Simulation summary

[DFT (LDA)] α-NaCoO₂, -4.5% uniaxial strain along [0001], other dimensions held: energy difference ΔE with respect to the unstrained lattice = 14.94 meV per atom, uniaxial stress (tension positive) = -12.21 GPa
[DFT-PBE] SnO, two-dimensional structure, +1% uniaxial strain along a shortest lattice vector: conduction band minimum below the vacuum level = 2.3 eV
[DFT-PBE] La₂Ni₅Si₄ (space group Fmmm): volume per atom = 16 Å3/atom
[DFT-PBEsol] CoNi₄Al₇ (space group P2/m), at 4 GPa: density of states within about 0.4 eV of the Fermi energy = 0.463 states/eV per atom
[AM05] CoPdSi₄ (space group R3̄m), -3% uniaxial strain along [0001]: volume per atom = 14 Å3/atom
[rev-vdW-DF2] SnSc₂Te₄ (space group R3̄m): calculated minimum direct band gap = 0.761 eV
[DFT-PBEsol] Fe₅Co₃Pt₂ (space group P4/mmm): density of states within about 0.2 eV of the Fermi energy = 0.755 states/eV per atom, electron spin polarization in an energy window around EF = -57.37 %, maximum local spin moment = 3.062 Bohr magnetons
[DFT (LDA)] CoCu (space group P6̄m2): density of states within about 0.2 eV of the Fermi energy = 1.183 states/eV per atom, average electron speed at the Fermi level = 2.758 10⁵ m/s, electron spin polarization in an energy window around EF = -64.41 %, maximum local spin moment = 1.396 Bohr magnetons
[DFT-PBE] Hf₅CN₄ (space group C2/m): minimum distance from Hf to its nearest neighbors = 2.245 Å, maximum distance from Hf to its first-shell neighbors = 2.313 Å
[PBE+D2] Ga2ScB3As6 (space group P3m1): density of states within about 0.4 eV of the Fermi energy = 0.483 states/eV per atom
[DFT-PBEsol] AlCu₃ (space group Pmm2), on the lattice of NiCu3: average nearest-neighbor distance ⟨dNN⟩ = 2.482 Å, ⟨d⟩ from the Al site to its 12 NNs = 2.503 Å
[PBEsol+D3] ordered In₀.₇₅Ga₀.₂₅Se₀.₇₅S₀.₂₅ (space group P3m1): volume per atom = 27 Å3/atom
[DFT-PBEsol] Ba₂PbSnO₆ (space group P4/mmm), -1.5% uniaxial strain along [100]: volume per atom = 15 Å3/atom
[DFT-r2SCAN] Ta₅VN₆ (space group Cm): volume per atom = 11 Å3/atom
[DFT-PBEsol] ordered Sb₂Se₁.₅Te₁.₅ (space group C2): formation energy = -0.1 eV atom⁻¹
[DFT-PBEsol] ordered Si₀.₅Sn₀.₅ (space group R3m), +1.8% shear strain between [1-100] and [11-20] (remark: doubtful): energy difference ΔE with respect to the unstrained lattice = 0.493 meV per atom
[DFT-PBEsol] Mn (space group Fm3̄m): volume per atom = 10 Å3/atom [observed: Mn (I-43m): volume = 12.21 Å³/atom (298 K, diffraction)]
[SevenNet-0 (machine-learned potential)] Ca₂SbPS₆ (space group Fm3̄m): lowest q = 0 optical phonon frequency ν_opt (minus sign if imaginary) = -217.7 cm^-1
[DFT-PBEsol] rocksalt ZnO (space group Fm3̄m), -1% uniaxial strain along [110]: volume per atom = 10 Å3/atom [observed: unstrained ZnO (P63mc): volume = 11.90 Å³/atom (293 K, diffraction)]
[PBE0] CrCl2 (space group Pnn2): net magnetization = 0.0 μ_B/atom
[mBJ] TiSiN₂O (space group Cc): electron effective mass m* = 4.75 m_e
[DFT-r2SCAN] CoNi3Ge2Si2 (space group Pm), +1.5% uniaxial strain along [001]: volume per atom = 13 Å3/atom
[PET-OMAD-S (machine-learned potential)] NaZn₂Al₂ (space group I4/mmm): volume per atom = 19 Å3/atom
[PET-OMat-S+D3(BJ) (machine-learned potential)] HfPtSi (space group Pnma): lowest q = 0 optical phonon frequency ν_opt (minus sign if imaginary) = 84.93 cm^-1